NbReS2Se2 (P-6m2); r²SCAN+D3(BJ); volume: 20 Å³ per atom
one-dimensional long-period superstructure PdCu3 (P4/mmm), at 3 GPa; MEAM (force field); volume: 12 Å³ per atom [experiment: PdCu3 (P4mm) at ambient pressure: volume = 12.61 Å³/atom (diffraction)]
In2GaAlO6 (R3), +0.8% biaxial strain in the (0001) plane; PBE; volume: 11 Å³ per atom
Mg3MnO4 (Pm-3m); PBEsol; volume: 10 Å³ per atom
Ba2CoZnS4 (P4/mmm); PBEsol; volume: 26 Å³ per atom
TaC (P-62m); SevenNet-0 (machine-learned potential); volume: 12 Å³ per atom [experiment: TaC (Fm-3m): volume = 11.04 Å³/atom (diffraction)]
matlockite-type BaFBr (P4/nmm); PBE; volume: 26 Å³ per atom [experiment: volume = 25.20 Å³/atom (diffraction)]
SnC (P3m1); PET-OMAD-S (machine-learned potential); volume: 16 Å³ per atom
GaBN2 (Pmm2), at p = 3 GPa; rev-vdW-DF2; volume: 11 Å³ per atom
anti-NiAs-type NbN; PBE+rVV10L; volume: 11 Å³ per atom [experiment: volume = 10.55 Å³/atom (diffraction)]
Ba2ZrPbO6 (Fm-3m); PBEsol; volume: 15 Å³ per atom
Al5GaP6 (P31m), biaxially strained by +0.8% in the (0001) plane; PBEsol; volume: 21 Å³ per atom